Q: What does DFT-r2SCAN give for TaW₂ [P3̄m1]?
A: The calculated band gap is 0.00 eV.

Q: What does DFT-r2SCAN give for Th₂Cu [I4/mcm]?
A: The lowest plasma frequency of any direction is 3.79 eV, the highest plasma frequency of any direction is 4.96 eV, the root-mean-square Fermi velocity is 3.95 10⁵ m/s, the resistivity times mean free path is 12.0 10⁻¹⁶ Ω m², the resistivity times mean free path, along the best axis is 9.4 10⁻¹⁶ Ω m² and the resistivity times mean free path, along the worst axis is 13.8 10⁻¹⁶ Ω m².

Q: What does DFT-PBEsol give for PaRuSn [Pnma]?
A: The formation energy is -0.48 eV per atom.

Q: What does DFT-PBE give for Sc₃CdN [Pm3̄m]?
A: The density is 4.85 g/cm³, the energy above competing phases is -104 meV/atom, the cohesive energy is 4.66 eV/atom and the states at Fermi level is 0.35 per eV per atom.

Q: What does r2SCAN, of the electrons alone, at long wavelengths give for NaVF₆ [P312]?
A: The refractive index is 1.503 and the birefringence is 0.005.

Task: estimate the r2SCAN+rVV10 result for NH₄AgMoS₄ [I4̄].
Answer: density 3.23 g/cm³, energy above competing phases 56 meV/atom and cohesive energy 3.66 eV/atom

Task: estimate the HSE06, of the electrons alone, at long wavelengths result for PbBeGeO4 [I-4].
Answer: refractive index 1.927 and birefringence 0.040

Task: estimate the DFT-r2SCAN result for La₂NSeF [Cmme].
Answer: formation energy -2.73 eV per atom

Q: What does r2SCAN+rVV10 give for CaIrO3-type Al2O3 [Cmcm]?
A: The volume is 8.1 Å³ per atom.
Experimentally, Al2O3 (R-3c) has a volume of 8.53 Å³/atom (diffraction).

Task: estimate the Boltzmann equation in PET-OMAD, on a structure that the potential relaxed and DFT didn't result for Ba₂As₃P₄Br [P2₁/m] (temperature: 300).
Answer: mean lattice thermal conductivity at 300 K by the Boltzmann equation in a learned potential 0.50 W/(m K), lattice thermal conductivity in its best direction at 300 K by the Boltzmann equation in a learned potential 0.50 W/(m K), lattice thermal conductivity in its worst direction at 300 K by the Boltzmann equation in a learned potential 0.49 W/(m K), ratio of the best direction's lattice thermal conductivity to the worst's at 300 K by the Boltzmann equation in a learned potential 1.02, mean lattice thermal conductivity with one isotope of each element at 300 K by the Boltzmann equation in a learned potential 0.50 W/(m K) and mean width of the phonons, as a share of their frequency, at 300 K by the Boltzmann equation in a learned potential 4.0 %

Q: What does Boltzmann equation in r2SCAN give for Er₂OS₂ [P2₁/c]?
A: The share of the lattice thermal conductivity that is tunnelling between modes in r2SCAN at 300 K is 6 %, the mean lattice thermal conductivity at 300 K by the Boltzmann equation in r2SCAN is 3.78 W/(m K), the ratio of the best direction's lattice thermal conductivity to the worst's at 300 K by the Boltzmann equation in r2SCAN is 1.33, the lattice thermal conductivity in its worst direction at 300 K by the Boltzmann equation in r2SCAN is 3.23 W/(m K) and the mean width of the phonons, as a share of their frequency, in r2SCAN at 300 K is 1.6 %.

Q: What does DFT-r2SCAN give for ThHg6 [P4/mmm]?
A: The width of the hyperbolic range of photon energy is 0.00 eV, the chroma C* is 8, the lightness L* is 79, the redness a* is 5, the yellowness b* is 6 and the least plasma energy over polarisations is 4.77 eV.

Task: estimate the DFT-r2SCAN result for Zr₁₁Rh₇ [P1].
Answer: calculated band gap 0.00 eV

Task: estimate the a learned potential, Reuss's bound at 300 K, on a structure that the potential relaxed and DFT didn't result for VPdAu [Pnma].
Answer: Reuss bulk modulus at 300 K by a learned potential 181.1 GPa

Task: estimate the r2SCAN+rVV10 result for tetragonal CsAuCl₃ perovskite.
Answer: volume 29.1 Å³ per atom
When CsAuCl3 (I4/mmm) is measured, the volume is 30.49 Å³/atom (diffraction).

Task: estimate the DFT-r2SCAN result for Na₂Pb₂O₃ [I2₁3].
Answer: density-of-states mass of the electrons 1.42 mₑ, electron mass in the lightest direction 0.39 mₑ, electron mass in the heaviest direction 0.39 mₑ, electrons' distance to the next band at their edge 1.00 eV, density-of-states mass of the holes 0.22 mₑ and hole mass in the lightest direction 0.23 mₑ

Task: estimate the r2SCAN+rVV10 result for NbP₂ [C2/m].
Answer: calculated band gap 0.00 eV

Q: What does r2SCAN+rVV10 give for HfBeSi [P6₃/mmc]?
A: The net magnetic moment is 0.00 μB per atom.

Q: What does DFT-HSE06 give for chalcopyrite CuGaS₂?
A: The net magnetic moment is 0.00 μB per atom.

Q: What does DFT-HSE06 give for Li₂BaCdAs₂ [P2₁/c]?
A: The calculated band gap is 1.33 eV.

Task: estimate the time-dependent LDA result for TcRu₂RhB₆ [P6̄m2].
Answer: main peak of electron energy loss by TDDFT 27.5 eV

Q: What does r2SCAN+rVV10 give for TcAlSi [C2/m]?
A: The volume is 13.3 Å³ per atom.

Task: estimate the derived from HSE06 and from r2SCAN's bands fitted to HSE06's (with spin-orbit coupling) result for ZnBe₂S₃ [Pmn2₁] (temperature: 300, bands: hse06, carriers: holes, doping: 19).
Answer: calculated band gap with spin-orbit coupling 3.67 eV

Q: What does DFT-HSE06 give for CsNaLi₃Cl₅ [Amm2]?
A: The calculated least direct gap is 6.41 eV.